Computed values

Compound; Space group; Theory; Remark; Result; measured
Zn2GeSe4; I-42m; HSE06 hybrid DFT; -; calculated least direct gap 2.55 eV; -
InAsO4; I41/a; HSE06 hybrid DFT; -; calculated least direct gap 3.53 eV; -
TlYS2; R-3m, No. 166; HSE06 hybrid DFT; -; calculated least direct gap 3.25 eV; -
Cd3GeSe5; C2221; r2SCAN+rVV10; -; calculated least direct gap 1.42 eV; -
Ca2P2Se6; P21/c; HSE06 hybrid DFT; -; calculated least direct gap 3.20 eV; -
Zn3V2O8; R-3m, No. 166; r2SCAN meta-GGA; -; calculated least direct gap 3.13 eV; Zn3V2O8 (Cmce): band gap 2.96 eV (powder, UV-vis absorption edge with integrating sphere)
CsLuO2; P63/mmc; HSE06 hybrid DFT; -; calculated least direct gap 4.44 eV; -
TlSmSe2; R-3m, No. 166; HSE06 hybrid DFT; 4f levels left out; "calculated least direct gap 2.46 eV; calculated band gap with spin-orbit coupling 1.64 eV"; -